Relaxed structures from a DFT study of As on Mo's site in MoS2 (P63/mmc)

They can include metastable forms and reference structures, such as a clean host or a free molecule. Learned potentials proposed many of the starting structures, and made any amorphous part.

A periodic cell (AsMo37S76, atomic moments summing to 0.9 μB), relaxed in r2SCAN+rVV10:
114
Lattice="-11.1062 -8.2442 0 1.5866 -13.7404 0 -3.1732 -5.4962 12.4361" pbc="T T T"
S -4.774 -15.576 1.549
S -1.637 -15.598 1.528
S -7.927 -15.523 1.538
S -9.516 -12.793 1.546
S -6.344 -12.819 1.542
S -3.22 -12.837 1.533
S -7.874 -10.099 1.535
S -4.734 -10.072 1.548
S -6.301 -7.333 1.541
S -3.153 -7.318 1.545
S -0.001 -7.255 1.538
S -4.762 -4.586 1.549
S -1.588 -4.551 1.548
S -7.858 -21.112 1.579
S -6.341 -18.31 1.553
S -9.529 -18.237 1.58
S -0.078 -12.864 1.581
S -1.567 -10.076 1.566
S -11.106 -10.042 1.567
As -9.479 -20.118 3.116
Mo -6.267 -20.142 3.105
Mo -4.761 -17.405 3.105
Mo -7.896 -17.334 3.104
Mo -3.196 -14.661 3.104
Mo -0.086 -14.711 3.103
Mo -9.516 -14.616 3.104
Mo -6.349 -14.636 3.104
Mo -11.104 -11.881 3.104
Mo -7.913 -11.906 3.105
Mo -4.771 -11.909 3.104
Mo -1.679 -11.932 3.104
Mo -9.427 -9.203 3.104
Mo -6.316 -9.162 3.104
Mo -3.151 -9.149 3.104
Mo -0.001 -9.055 3.104
Mo -4.733 -6.418 3.105
Mo -1.584 -6.375 3.104
Mo -3.189 -3.661 3.104
S -7.857 -21.114 4.635
S -9.528 -18.235 4.633
S -0.08 -12.865 4.63
S -1.567 -10.076 4.642
S -11.107 -10.043 4.641
S -6.34 -18.31 4.657
S -3.175 -18.327 4.661
S -4.773 -15.575 4.66
S -1.636 -15.598 4.68
S -11.108 -15.5 4.67
S -7.927 -15.524 4.671
S -9.516 -12.793 4.663
S -6.344 -12.819 4.667
S -3.22 -12.838 4.675
S -7.875 -10.099 4.674
S -4.734 -10.072 4.661
S -6.3 -7.333 4.668
S -3.152 -7.318 4.663
S -1.588 -4.551 4.661
S -11.106 -22.901 7.769
S -9.519 -20.152 7.767
S -6.345 -20.153 7.767
S -11.105 -17.402 7.766
S -7.933 -17.403 7.766
S -4.758 -17.404 7.771
S -1.586 -17.405 7.772
S -12.692 -14.655 7.772
S -9.518 -14.655 7.77
S -6.344 -14.656 7.771
S -3.172 -14.656 7.771
S -11.106 -11.907 7.771
S -7.933 -11.908 7.771
S -4.759 -11.907 7.77
S -1.586 -11.908 7.767
S -9.519 -9.16 7.768
S -6.345 -9.159 7.769
S -3.172 -9.158 7.769
S -4.758 -6.411 7.771
Mo -9.52 -23.816 9.326
Mo -11.106 -21.069 9.324
Mo -7.933 -21.069 9.323
Mo -12.692 -18.321 9.323
Mo -9.519 -18.321 9.322
Mo -6.346 -18.321 9.323
Mo -3.173 -18.321 9.328
Mo -11.105 -15.572 9.325
Mo -7.932 -15.572 9.325
Mo -4.759 -15.573 9.327
Mo -1.586 -15.572 9.327
Mo -12.692 -12.824 9.328
Mo -9.519 -12.824 9.326
Mo -6.346 -12.824 9.326
Mo -3.173 -12.824 9.325
Mo -7.933 -10.076 9.325
Mo -4.759 -10.076 9.324
Mo -6.346 -7.328 9.325
Mo -3.173 -7.328 9.327
S -11.106 -22.899 10.882
S -7.932 -22.899 10.88
S -12.691 -20.151 10.88
S -9.519 -20.152 10.878
S -6.346 -20.151 10.879
S -11.105 -17.405 10.878
S -7.932 -17.404 10.878
S -4.76 -17.405 10.883
S -1.586 -17.404 10.883
S -12.691 -14.656 10.883
S -9.518 -14.656 10.881
S -6.345 -14.655 10.882
S -3.171 -14.654 10.884
S -11.105 -11.907 10.884
S -7.932 -11.906 10.881
S -4.759 -11.907 10.881
S -6.346 -9.159 10.88
S -3.172 -9.159 10.88
S -4.76 -6.412 10.884

A periodic cell (AsMo17S36, charge +1), relaxed in r2SCAN+rVV10 with forces of up to 0.20 eV/Å left:
54
Lattice="9.5196 0 0 4.7598 8.2442 0 0 0 12.4361" pbc="T T T"
S 4.732 0.909 1.522
S 7.956 6.415 1.524
S 11.056 6.403 1.497
S 1.625 0.839 1.555
S 7.841 0.85 1.553
S 3.164 3.664 1.556
S 6.319 3.661 1.559
S 9.479 3.737 1.556
S 4.743 6.442 1.556
Mo 3.197 1.838 3.101
Mo 6.247 1.819 3.108
As 9.512 1.863 3.089
Mo 4.739 4.595 3.102
Mo 7.912 4.626 3.099
Mo 11.098 4.623 3.097
Mo 6.409 7.285 3.09
Mo 9.512 7.323 3.097
Mo 12.585 7.257 3.084
S 1.625 0.83 4.634
S 7.84 0.847 4.636
S 3.159 3.666 4.647
S 6.327 3.664 4.646
S 9.479 3.729 4.635
S 4.742 6.444 4.631
S 4.73 0.902 4.68
S 7.952 6.416 4.667
S 11.063 6.405 4.692
S 3.173 1.826 7.761
S 6.342 1.824 7.76
S 9.517 1.826 7.76
S 4.758 4.572 7.761
S 7.933 4.573 7.759
S 11.101 4.572 7.759
S 6.343 7.322 7.759
S 9.516 7.324 7.763
S 12.691 7.324 7.758
Mo 1.59 0.915 9.309
Mo 4.763 0.917 9.314
Mo 7.936 0.915 9.31
Mo 3.175 3.664 9.311
Mo 6.35 3.663 9.31
Mo 9.522 3.664 9.312
Mo 4.763 6.413 9.31
Mo 7.934 6.411 9.31
Mo 11.109 6.411 9.31
S 3.166 1.827 10.864
S 6.347 1.828 10.864
S 9.517 1.825 10.86
S 4.757 4.578 10.861
S 7.928 4.575 10.861
S 11.103 4.576 10.861
S 6.344 7.325 10.861
S 9.516 7.321 10.86
S 12.687 7.325 10.861

A periodic cell (AsMo17S36, charge -1), relaxed in r2SCAN+rVV10 with forces of up to 0.17 eV/Å left:
54
Lattice="9.5196 0 0 4.7598 8.2442 0 0 0 12.4361" pbc="T T T"
S 4.785 0.9 1.534
S 11.115 6.415 1.54
S 1.657 0.855 1.595
S 7.904 0.872 1.6
S 3.179 3.651 1.584
S 6.37 3.665 1.587
S 9.524 3.735 1.592
S 4.789 6.404 1.59
S 7.979 6.419 1.561
Mo 3.247 1.799 3.124
Mo 6.299 1.812 3.124
As 9.554 1.868 3.116
Mo 4.767 4.563 3.126
Mo 7.94 4.63 3.125
Mo 11.128 4.631 3.125
Mo 6.414 7.28 3.125
Mo 9.546 7.325 3.123
Mo 12.665 7.268 3.124
S 1.654 0.855 4.648
S 7.906 0.871 4.644
S 4.784 0.898 4.712
S 3.177 3.65 4.666
S 6.37 3.664 4.662
S 9.525 3.73 4.655
S 4.788 6.405 4.661
S 7.98 6.419 4.687
S 11.116 6.416 4.707
S 3.172 1.83 7.766
S 6.347 1.829 7.766
S 9.518 1.831 7.769
S 4.758 4.578 7.768
S 7.933 4.578 7.768
S 11.104 4.579 7.767
S 6.345 7.327 7.768
S 9.52 7.328 7.768
S 12.691 7.329 7.766
Mo 1.59 0.919 9.322
Mo 4.763 0.92 9.322
Mo 7.936 0.919 9.323
Mo 3.175 3.666 9.322
Mo 6.35 3.666 9.322
Mo 9.523 3.668 9.323
Mo 4.763 6.416 9.322
Mo 7.936 6.416 9.322
Mo 11.11 6.415 9.322
S 3.171 1.83 10.878
S 6.346 1.83 10.878
S 9.519 1.831 10.877
S 4.757 4.579 10.876
S 7.931 4.58 10.876
S 11.105 4.579 10.878
S 6.345 7.329 10.877
S 9.52 7.328 10.877
S 12.691 7.329 10.878

A periodic cell (AsMo37S76, charge -2, atomic moments summing to 0.7 μB), relaxed in r2SCAN+rVV10:
114
Lattice="-11.1062 -8.2442 0 1.5866 -13.7404 0 -3.1732 -5.4962 12.4361" pbc="T T T"
S -9.544 -18.208 1.536
S -1.63 -15.598 1.544
S -7.94 -15.538 1.545
S -6.347 -12.835 1.547
S -3.211 -12.849 1.545
S -7.891 -10.107 1.542
S -9.433 -7.403 1.537
S -6.313 -7.348 1.547
S -0.009 -7.27 1.543
S -6.363 -18.33 1.561
S -4.781 -15.591 1.553
S -0.068 -12.865 1.573
S -9.522 -12.8 1.553
S -11.116 -10.059 1.569
S -4.742 -10.09 1.553
S -1.574 -10.089 1.57
S -3.159 -7.331 1.554
S -4.775 -4.597 1.553
S -1.599 -4.559 1.553
Mo -6.284 -20.169 3.108
As -9.337 -20.044 3.112
Mo -4.774 -17.418 3.108
Mo -7.919 -17.344 3.109
Mo -6.357 -14.653 3.109
Mo -3.204 -14.674 3.108
Mo -0.059 -14.699 3.109
Mo -9.526 -14.623 3.109
Mo -11.115 -11.893 3.109
Mo -7.913 -11.916 3.108
Mo -4.772 -11.927 3.108
Mo -1.652 -11.936 3.108
Mo -9.462 -9.226 3.109
Mo -6.321 -9.177 3.108
Mo -3.162 -9.167 3.108
Mo -0.029 -9.07 3.108
Mo -4.746 -6.429 3.109
Mo -1.587 -6.382 3.109
Mo -3.202 -3.671 3.109
S -0.068 -12.864 4.643
S -11.116 -10.059 4.648
S -1.575 -10.089 4.647
S -7.846 -21.144 4.681
S -6.362 -18.33 4.657
S -3.188 -18.338 4.664
S -9.544 -18.208 4.683
S -4.78 -15.591 4.664
S -1.63 -15.598 4.673
S -11.116 -15.515 4.675
S -7.94 -15.538 4.672
S -9.522 -12.8 4.665
S -6.347 -12.835 4.67
S -3.21 -12.849 4.672
S -7.891 -10.107 4.675
S -4.742 -10.09 4.664
S -6.313 -7.349 4.67
S -3.16 -7.332 4.663
S -1.599 -4.559 4.664
S -11.106 -22.9 7.767
S -9.519 -20.152 7.766
S -6.344 -20.15 7.77
S -11.106 -17.402 7.768
S -7.931 -17.404 7.769
S -4.757 -17.404 7.772
S -1.586 -17.404 7.773
S -12.693 -14.655 7.772
S -9.52 -14.655 7.77
S -6.344 -14.656 7.771
S -3.172 -14.656 7.771
S -11.106 -11.908 7.771
S -7.933 -11.909 7.771
S -4.759 -11.907 7.77
S -1.585 -11.908 7.766
S -9.519 -9.159 7.768
S -6.345 -9.159 7.77
S -3.173 -9.158 7.769
S -4.758 -6.411 7.773
Mo -9.519 -23.816 9.326
Mo -11.106 -21.069 9.324
Mo -7.932 -21.069 9.325
Mo -12.693 -18.321 9.325
Mo -9.519 -18.32 9.324
Mo -6.345 -18.32 9.328
Mo -3.173 -18.321 9.331
Mo -11.106 -15.572 9.327
Mo -7.933 -15.572 9.326
Mo -4.758 -15.573 9.328
Mo -1.586 -15.572 9.328
Mo -12.692 -12.824 9.33
Mo -9.52 -12.824 9.328
Mo -6.346 -12.825 9.327
Mo -3.172 -12.824 9.326
Mo -7.933 -10.076 9.326
Mo -4.759 -10.076 9.327
Mo -6.346 -7.328 9.328
Mo -3.173 -7.328 9.329
S -11.105 -22.899 10.883
S -7.932 -22.899 10.883
S -12.691 -20.152 10.883
S -9.518 -20.152 10.881
S -6.346 -20.152 10.884
S -11.106 -17.405 10.881
S -7.933 -17.404 10.882
S -4.758 -17.404 10.888
S -1.586 -17.403 10.887
S -12.692 -14.656 10.886
S -9.519 -14.656 10.885
S -6.346 -14.656 10.885
S -3.171 -14.655 10.885
S -11.105 -11.906 10.885
S -7.932 -11.907 10.883
S -4.759 -11.908 10.883
S -6.346 -9.16 10.883
S -3.172 -9.16 10.884
S -4.759 -6.411 10.888

A periodic cell (AsMo37S76, atomic moments summing to 0.9 μB), relaxed in r2SCAN+rVV10:
114
Lattice="-11.1062 -8.2442 0 1.5866 -13.7404 0 -3.1732 -5.4962 12.4361" pbc="T T T"
S -1.639 -15.597 1.534
S -7.93 -15.536 1.544
S -6.343 -12.83 1.547
S -3.223 -12.844 1.539
S -7.867 -10.109 1.54
S -6.31 -7.331 1.548
S -0.008 -7.244 1.543
S -6.343 -18.312 1.551
S -9.556 -18.209 1.562
S -4.776 -15.583 1.551
S -0.08 -12.864 1.586
S -9.517 -12.795 1.55
S -4.732 -10.075 1.552
S -1.562 -10.085 1.576
S -11.11 -10.039 1.575
S -9.436 -7.405 1.562
S -3.157 -7.321 1.55
S -4.765 -4.588 1.552
S -1.592 -4.547 1.552
Mo -6.281 -20.141 3.11
As -9.293 -20.02 3.112
Mo -4.762 -17.409 3.109
Mo -7.9 -17.349 3.109
Mo -3.202 -14.666 3.109
Mo -0.09 -14.694 3.107
Mo -9.518 -14.617 3.109
Mo -6.35 -14.648 3.109
Mo -1.667 -11.955 3.109
Mo -11.107 -11.88 3.109
Mo -7.911 -11.915 3.109
Mo -4.773 -11.912 3.109
Mo -9.421 -9.213 3.109
Mo -6.313 -9.165 3.109
Mo -3.152 -9.153 3.109
Mo -0.003 -9.04 3.109
Mo -4.739 -6.418 3.109
Mo -1.591 -6.37 3.109
Mo -3.192 -3.662 3.109
S -0.079 -12.863 4.63
S -1.562 -10.085 4.642
S -11.111 -10.039 4.642
S -7.849 -21.146 4.659
S -6.343 -18.312 4.668
S -3.178 -18.328 4.666
S -9.556 -18.208 4.658
S -4.776 -15.583 4.666
S -1.638 -15.596 4.683
S -11.114 -15.488 4.675
S -7.93 -15.536 4.674
S -9.517 -12.795 4.668
S -6.343 -12.83 4.671
S -3.223 -12.844 4.678
S -7.867 -10.109 4.678
S -4.732 -10.075 4.666
S -6.31 -7.332 4.67
S -3.157 -7.321 4.667
S -1.592 -4.547 4.665
S -11.107 -22.901 7.769
S -9.519 -20.152 7.768
S -6.345 -20.152 7.769
S -11.105 -17.402 7.769
S -7.932 -17.403 7.77
S -4.757 -17.404 7.773
S -1.586 -17.404 7.774
S -12.692 -14.655 7.774
S -9.518 -14.655 7.772
S -6.344 -14.656 7.773
S -3.173 -14.656 7.773
S -11.106 -11.907 7.773
S -7.932 -11.908 7.772
S -4.759 -11.907 7.771
S -1.587 -11.908 7.768
S -9.519 -9.16 7.769
S -6.345 -9.159 7.77
S -3.172 -9.159 7.771
S -4.758 -6.411 7.774
Mo -9.52 -23.816 9.327
Mo -11.107 -21.069 9.324
Mo -7.933 -21.069 9.325
Mo -12.692 -18.321 9.325
Mo -9.519 -18.321 9.324
Mo -6.346 -18.321 9.326
Mo -3.173 -18.321 9.331
Mo -11.105 -15.572 9.327
Mo -7.932 -15.573 9.328
Mo -4.759 -15.573 9.329
Mo -1.586 -15.572 9.328
Mo -12.693 -12.824 9.329
Mo -9.519 -12.824 9.328
Mo -6.346 -12.825 9.328
Mo -3.173 -12.824 9.326
Mo -7.932 -10.076 9.326
Mo -4.759 -10.076 9.326
Mo -6.346 -7.328 9.327
Mo -3.173 -7.328 9.329
S -11.106 -22.899 10.883
S -7.932 -22.899 10.881
S -12.691 -20.151 10.88
S -9.519 -20.152 10.88
S -6.346 -20.152 10.881
S -11.105 -17.405 10.88
S -7.932 -17.405 10.881
S -4.76 -17.405 10.886
S -1.586 -17.403 10.886
S -12.691 -14.656 10.885
S -9.518 -14.655 10.883
S -6.345 -14.656 10.884
S -3.172 -14.654 10.885
S -11.105 -11.907 10.884
S -7.931 -11.906 10.883
S -4.759 -11.907 10.882
S -6.346 -9.16 10.882
S -3.172 -9.16 10.882
S -4.76 -6.412 10.886

A periodic cell (AsMo17S36, charge +1), relaxed in HSE06:
54
Lattice="9.5196 0 0 4.7598 8.2442 0 0 0 12.4361" pbc="T T T"
S 4.75 0.917 1.544
S 7.986 6.444 1.541
S 11.085 6.396 1.536
S 1.655 0.834 1.577
S 7.86 0.862 1.595
S 3.206 3.68 1.57
S 6.379 3.653 1.596
S 9.477 3.765 1.581
S 4.773 6.445 1.587
Mo 6.265 1.795 3.124
Mo 3.22 1.855 3.11
As 9.749 1.961 3.114
Mo 4.787 4.596 3.108
Mo 11.147 4.606 3.108
Mo 7.948 4.678 3.111
Mo 6.442 7.289 3.107
Mo 9.533 7.337 3.108
Mo 12.611 7.276 3.088
S 1.656 0.826 4.643
S 7.859 0.875 4.614
S 3.203 3.686 4.647
S 6.38 3.661 4.631
S 9.485 3.766 4.642
S 4.764 6.45 4.617
S 4.74 0.911 4.679
S 7.987 6.443 4.676
S 11.098 6.405 4.671
S 3.184 1.837 7.795
S 6.356 1.835 7.793
S 9.528 1.837 7.793
S 4.771 4.585 7.794
S 7.944 4.585 7.793
S 11.115 4.583 7.793
S 6.355 7.333 7.794
S 9.528 7.335 7.796
S 12.703 7.336 7.792
Mo 1.599 0.926 9.326
Mo 4.774 0.927 9.328
Mo 7.946 0.925 9.326
Mo 3.187 3.674 9.326
Mo 6.361 3.672 9.325
Mo 9.533 3.673 9.326
Mo 4.772 6.423 9.327
Mo 7.945 6.421 9.326
Mo 11.121 6.422 9.325
S 3.18 1.839 10.86
S 6.358 1.838 10.861
S 9.528 1.838 10.86
S 4.77 4.588 10.859
S 7.942 4.586 10.859
S 11.116 4.587 10.858
S 6.356 7.336 10.86
S 9.529 7.333 10.857
S 12.7 7.335 10.86

A periodic cell (AsMo17S36, net moment 1 μB), relaxed in HSE06 with forces of up to 0.17 eV/Å left:
54
Lattice="9.5196 0 0 4.7598 8.2442 0 0 0 12.4361" pbc="T T T"
S 4.75 0.91 1.537
S 7.969 6.429 1.548
S 11.085 6.411 1.533
S 1.634 0.86 1.594
S 7.877 0.881 1.604
S 3.178 3.671 1.572
S 6.357 3.67 1.583
S 9.497 3.727 1.6
S 4.767 6.431 1.588
Mo 3.223 1.837 3.103
Mo 6.263 1.814 3.102
As 9.566 1.865 3.116
Mo 4.761 4.584 3.102
Mo 7.935 4.65 3.103
Mo 11.128 4.625 3.103
Mo 6.422 7.293 3.102
Mo 9.527 7.332 3.102
Mo 12.62 7.269 3.101
S 1.639 0.856 4.616
S 7.875 0.879 4.604
S 3.179 3.671 4.633
S 6.356 3.669 4.621
S 9.498 3.729 4.612
S 4.767 6.431 4.616
S 4.751 0.909 4.668
S 7.968 6.429 4.657
S 11.087 6.412 4.671
S 3.173 1.832 7.792
S 6.347 1.831 7.791
S 9.519 1.832 7.791
S 4.76 4.58 7.792
S 7.934 4.58 7.792
S 11.106 4.579 7.791
S 6.346 7.328 7.792
S 9.52 7.33 7.793
S 12.693 7.329 7.791
Mo 1.59 0.919 9.326
Mo 4.763 0.92 9.326
Mo 7.936 0.92 9.326
Mo 3.176 3.667 9.326
Mo 6.35 3.667 9.326
Mo 9.523 3.667 9.325
Mo 4.763 6.416 9.326
Mo 7.936 6.416 9.326
Mo 11.11 6.416 9.326
S 3.172 1.832 10.861
S 6.347 1.832 10.861
S 9.519 1.832 10.86
S 4.76 4.58 10.86
S 7.933 4.58 10.859
S 11.105 4.58 10.86
S 6.346 7.33 10.86
S 9.521 7.329 10.859
S 12.692 7.33 10.861

A periodic cell (AsMo17S36, charge -2, net moment 1 μB), relaxed in HSE06 with forces of up to 0.10 eV/Å left:
54
Lattice="9.5196 0 0 4.7598 8.2442 0 0 0 12.4361" pbc="T T T"
S 4.778 0.915 1.538
S 11.111 6.434 1.546
S 1.657 0.876 1.577
S 7.879 0.882 1.563
S 3.171 3.665 1.585
S 6.363 3.679 1.585
S 9.523 3.749 1.579
S 4.779 6.415 1.587
S 7.963 6.432 1.571
Mo 3.242 1.817 3.107
Mo 6.292 1.833 3.106
As 9.519 1.834 3.117
Mo 4.763 4.579 3.107
Mo 7.934 4.635 3.107
Mo 11.124 4.645 3.107
Mo 6.392 7.297 3.107
Mo 9.539 7.343 3.107
Mo 12.669 7.281 3.108
S 1.66 0.874 4.639
S 3.171 3.665 4.629
S 6.363 3.678 4.627
S 9.523 3.747 4.638
S 4.779 6.415 4.628
S 7.963 6.431 4.643
S 4.78 0.914 4.676
S 7.879 0.881 4.653
S 11.112 6.433 4.669
S 3.187 1.84 7.791
S 6.361 1.84 7.79
S 9.534 1.842 7.79
S 4.773 4.589 7.79
S 7.947 4.588 7.791
S 11.119 4.588 7.79
S 6.359 7.336 7.791
S 9.534 7.338 7.792
S 12.708 7.338 7.79
Mo 1.603 0.927 9.326
Mo 4.777 0.928 9.328
Mo 7.951 0.928 9.327
Mo 3.19 3.675 9.327
Mo 6.363 3.675 9.326
Mo 9.536 3.676 9.328
Mo 4.777 6.423 9.328
Mo 7.949 6.423 9.327
Mo 11.124 6.424 9.326
S 3.186 1.839 10.864
S 6.363 1.84 10.864
S 9.534 1.84 10.864
S 4.774 4.587 10.865
S 7.946 4.588 10.863
S 11.12 4.589 10.863
S 6.36 7.338 10.864
S 9.535 7.336 10.863
S 12.707 7.338 10.864

A periodic cell (AsMo17S36, charge -3), relaxed in HSE06:
54
Lattice="9.5196 0 0 4.7598 8.2442 0 0 0 12.4361" pbc="T T T"
S 4.78 0.918 1.536
S 7.852 0.868 1.514
S 11.116 6.437 1.547
S 1.667 0.878 1.552
S 3.173 3.666 1.584
S 6.365 3.678 1.584
S 9.53 3.754 1.557
S 4.781 6.42 1.587
S 7.96 6.432 1.578
Mo 3.245 1.819 3.107
Mo 6.295 1.836 3.104
As 9.481 1.801 3.131
Mo 4.765 4.581 3.107
Mo 7.939 4.625 3.105
Mo 11.126 4.643 3.106
Mo 6.386 7.307 3.108
Mo 9.542 7.346 3.107
Mo 12.674 7.284 3.109
S 3.173 3.666 4.629
S 6.367 3.679 4.626
S 4.78 6.418 4.63
S 7.961 6.429 4.636
S 1.671 0.877 4.666
S 4.784 0.916 4.677
S 7.852 0.867 4.703
S 9.529 3.752 4.661
S 11.116 6.432 4.668
S 3.188 1.839 7.791
S 6.362 1.839 7.787
S 9.532 1.843 7.786
S 4.775 4.593 7.785
S 7.949 4.588 7.791
S 11.12 4.587 7.789
S 6.357 7.336 7.79
S 9.534 7.341 7.791
S 12.71 7.343 7.787
Mo 1.599 0.929 9.324
Mo 4.78 0.932 9.332
Mo 7.952 0.928 9.326
Mo 3.192 3.675 9.326
Mo 6.364 3.671 9.322
Mo 9.537 3.672 9.33
Mo 4.774 6.427 9.331
Mo 7.949 6.425 9.326
Mo 11.129 6.425 9.322
S 3.184 1.841 10.866
S 6.367 1.839 10.867
S 9.535 1.838 10.868
S 4.779 4.588 10.868
S 7.943 4.587 10.862
S 11.121 4.59 10.862
S 6.359 7.339 10.863
S 9.537 7.336 10.863
S 12.708 7.339 10.866

A periodic cell (AsMo17S36, charge -1, net moment 2 μB), relaxed in HSE06:
54
Lattice="9.5196 0 0 4.7598 8.2442 0 0 0 12.4361" pbc="T T T"
S 1.668 0.838 1.546
S 4.758 0.913 1.543
S 11.099 6.415 1.546
S 7.862 0.871 1.562
S 3.185 3.673 1.577
S 6.371 3.665 1.591
S 9.495 3.773 1.551
S 4.771 6.434 1.594
S 7.973 6.437 1.559
Mo 3.223 1.838 3.108
Mo 6.283 1.812 3.107
As 9.7 1.933 3.115
Mo 4.772 4.586 3.108
Mo 11.133 4.618 3.108
Mo 7.945 4.653 3.107
Mo 6.416 7.299 3.108
Mo 9.537 7.34 3.108
Mo 12.64 7.284 3.107
S 3.186 3.673 4.639
S 6.371 3.664 4.623
S 4.771 6.434 4.622
S 1.672 0.837 4.672
S 4.76 0.912 4.672
S 7.861 0.871 4.653
S 9.495 3.773 4.669
S 7.974 6.436 4.656
S 11.1 6.415 4.67
S 3.184 1.838 7.792
S 6.358 1.836 7.789
S 9.529 1.839 7.791
S 4.771 4.588 7.79
S 7.944 4.586 7.791
S 11.116 4.586 7.791
S 6.355 7.334 7.792
S 9.53 7.336 7.792
S 12.704 7.337 7.789
Mo 1.6 0.926 9.326
Mo 4.775 0.927 9.328
Mo 7.947 0.925 9.327
Mo 3.187 3.674 9.326
Mo 6.36 3.672 9.326
Mo 9.533 3.674 9.327
Mo 4.772 6.422 9.328
Mo 7.946 6.422 9.327
Mo 11.122 6.422 9.326
S 3.183 1.839 10.863
S 6.359 1.837 10.865
S 9.53 1.838 10.863
S 4.772 4.586 10.863
S 7.942 4.585 10.861
S 11.117 4.587 10.861
S 6.356 7.336 10.862
S 9.531 7.334 10.861
S 12.702 7.337 10.864

A periodic cell (AsMo17S36, charge -1), relaxed in HSE06 with forces of up to 0.12 eV/Å left:
54
Lattice="9.5196 0 0 4.7598 8.2442 0 0 0 12.4361" pbc="T T T"
S 4.763 0.916 1.541
S 11.104 6.418 1.548
S 1.649 0.842 1.589
S 7.902 0.896 1.625
S 3.173 3.667 1.58
S 6.363 3.671 1.594
S 9.489 3.758 1.59
S 4.771 6.42 1.594
S 7.973 6.436 1.558
Mo 3.227 1.821 3.108
Mo 6.293 1.81 3.107
As 9.726 1.955 3.112
Mo 4.763 4.578 3.108
Mo 11.121 4.63 3.108
Mo 7.932 4.657 3.109
Mo 6.41 7.285 3.108
Mo 9.531 7.337 3.108
Mo 12.649 7.293 3.108
S 1.651 0.84 4.627
S 7.904 0.895 4.59
S 3.174 3.666 4.636
S 6.363 3.67 4.621
S 9.49 3.757 4.629
S 4.772 6.419 4.622
S 4.763 0.915 4.675
S 7.973 6.436 4.658
S 11.105 6.418 4.668
S 3.183 1.838 7.791
S 6.358 1.837 7.789
S 9.529 1.838 7.791
S 4.77 4.586 7.792
S 7.944 4.585 7.792
S 11.116 4.586 7.791
S 6.356 7.334 7.792
S 9.531 7.336 7.792
S 12.703 7.336 7.789
Mo 1.599 0.925 9.326
Mo 4.774 0.927 9.327
Mo 7.946 0.925 9.327
Mo 3.186 3.673 9.327
Mo 6.36 3.672 9.327
Mo 9.533 3.673 9.327
Mo 4.772 6.422 9.326
Mo 7.947 6.422 9.327
Mo 11.121 6.422 9.326
S 3.182 1.838 10.862
S 6.358 1.837 10.864
S 9.529 1.838 10.862
S 4.77 4.586 10.862
S 7.943 4.586 10.861
S 11.116 4.586 10.862
S 6.356 7.335 10.862
S 9.531 7.335 10.861
S 12.702 7.336 10.864

A periodic cell (AsMo17S36, charge +1), relaxed in DD-RSH-CAM:
54
Lattice="9.5196 0 0 4.7598 8.2442 0 0 0 12.4361" pbc="T T T"
S 4.752 0.918 1.544
S 7.987 6.445 1.542
S 11.086 6.397 1.536
S 1.656 0.834 1.577
S 7.86 0.862 1.593
S 3.204 3.679 1.571
S 6.378 3.654 1.595
S 9.477 3.766 1.582
S 4.773 6.444 1.585
Mo 6.267 1.798 3.125
Mo 3.221 1.854 3.11
As 9.746 1.959 3.114
Mo 4.786 4.596 3.108
Mo 11.147 4.608 3.108
Mo 7.944 4.677 3.111
Mo 6.439 7.286 3.107
Mo 9.534 7.338 3.108
Mo 12.615 7.276 3.087
S 1.657 0.825 4.643
S 7.859 0.875 4.615
S 3.202 3.685 4.646
S 6.378 3.662 4.633
S 9.485 3.767 4.642
S 4.764 6.448 4.618
S 4.741 0.912 4.679
S 7.988 6.444 4.675
S 11.1 6.407 4.671
S 3.184 1.837 7.796
S 6.356 1.834 7.793
S 9.528 1.837 7.793
S 4.771 4.585 7.795
S 7.944 4.585 7.794
S 11.115 4.583 7.794
S 6.355 7.333 7.795
S 9.528 7.335 7.797
S 12.703 7.336 7.793
Mo 1.599 0.926 9.326
Mo 4.774 0.927 9.328
Mo 7.946 0.925 9.326
Mo 3.188 3.674 9.326
Mo 6.361 3.672 9.325
Mo 9.533 3.673 9.327
Mo 4.772 6.423 9.327
Mo 7.945 6.421 9.326
Mo 11.121 6.422 9.325
S 3.179 1.839 10.86
S 6.358 1.838 10.86
S 9.527 1.837 10.859
S 4.77 4.588 10.858
S 7.941 4.586 10.858
S 11.116 4.587 10.857
S 6.356 7.336 10.859
S 9.529 7.332 10.856
S 12.699 7.336 10.86

A periodic cell (AsMo17S36, net moment 1 μB), relaxed in DD-RSH-CAM with forces of up to 0.14 eV/Å left:
54
Lattice="9.5196 0 0 4.7598 8.2442 0 0 0 12.4361" pbc="T T T"
S 4.751 0.911 1.536
S 7.969 6.429 1.548
S 11.086 6.412 1.533
S 1.635 0.86 1.593
S 7.877 0.881 1.602
S 3.177 3.671 1.573
S 6.356 3.67 1.582
S 9.498 3.727 1.6
S 4.767 6.431 1.588
Mo 3.223 1.836 3.103
Mo 6.264 1.816 3.102
As 9.565 1.863 3.116
Mo 4.76 4.584 3.102
Mo 7.933 4.649 3.103
Mo 11.127 4.626 3.103
Mo 6.421 7.292 3.102
Mo 9.527 7.333 3.102
Mo 12.621 7.269 3.101
S 1.64 0.856 4.617
S 7.875 0.879 4.606
S 3.178 3.671 4.632
S 6.356 3.67 4.622
S 9.499 3.729 4.612
S 4.767 6.431 4.616
S 4.752 0.909 4.668
S 7.969 6.429 4.656
S 11.087 6.412 4.671
S 3.173 1.831 7.792
S 6.347 1.831 7.791
S 9.519 1.832 7.792
S 4.76 4.58 7.793
S 7.933 4.58 7.792
S 11.106 4.579 7.792
S 6.346 7.328 7.793
S 9.52 7.329 7.794
S 12.693 7.329 7.792
Mo 1.59 0.92 9.326
Mo 4.764 0.921 9.326
Mo 7.936 0.92 9.326
Mo 3.176 3.667 9.326
Mo 6.351 3.667 9.326
Mo 9.523 3.667 9.325
Mo 4.763 6.417 9.326
Mo 7.937 6.416 9.326
Mo 11.111 6.416 9.326
S 3.172 1.832 10.86
S 6.347 1.832 10.86
S 9.519 1.832 10.859
S 4.76 4.58 10.859
S 7.933 4.58 10.859
S 11.105 4.58 10.859
S 6.346 7.33 10.86
S 9.52 7.329 10.858
S 12.692 7.33 10.86
